hybrid DFT (HSE06) run on AgTeS2 (Pmn21), +1% biaxial strain in the (010) plane finished: density of states within about 0.2 eV of the Fermi level = 0.119 states/eV per atom, energy relative to the unstrained cell = 0.675 meV/atom, mean in-plane stress, positive in tension = 0.403 GPa
DFT (PBEsol) run on R-Nb2O5 (C2/m), -1.5% biaxial strain in the (100) plane finished: volume = 13.7 Å³ per atom; vs measured: unstrained Nb2O5 (C2/m): volume 14.64 Å³/atom (diffraction)
hybrid DFT (HSE06) run on Al1 La1 Se1 Te1 (Pm) finished: calculated smallest direct gap = 1.230 eV
DFT (PBEsol) run on Pt (Im-3m) finished: density of states within about 0.2 eV of the Fermi level = 0.960 states/eV per atom, mean Fermi velocity = 6.842 10⁵ m/s
PET-OMat-S+D3(BJ) (machine-learned potential) run on C₂₀H₁₃Br₂Sb (P-1) (remark: doubtful: it relaxed to a cell whose proportions differ from the given one's by over 8%; without LO-TO splitting) finished: highest zone-center phonon = 3143 cm⁻¹
DFT (LDA) run on C1 Ge6 Si5 (Pm), P = 3 GPa finished: density of states within about 0.4 eV of the Fermi level = 0.069 states/eV per atom
DFT (r2SCAN) run on C1 Ge5 Si4 (Imm2), P = 10 GPa finished: volume = 17.6 Å³ per atom
MS0 run on Au3 Cr1 (Pm-3m), parallel spin alignment finished: calculated band gap = 0.00 eV
HSEsol run on C2 N2 (Pbca), +2% isotropic strain within the (001) plane finished: calculated band gap = 6.23 eV
hybrid DFT (HSE06) run on Ag1 Ru5 Ta4 (C2/m) finished: density of states within about 0.2 eV of the Fermi level = 0.381 states/eV per atom
DFT (PBEsol) run on Sc4AuAg2In (R-3m) finished: bulk modulus = 94 GPa
PBEsol+DMFT run on Co1 Fe5 Ni3 Pt1 (P4mm), -1.6% isotropic strain within the (001) plane finished: largest lasting moment of a d shell in the paramagnet = 2.200 μB, largest instantaneous moment of a d shell = 2.568 μB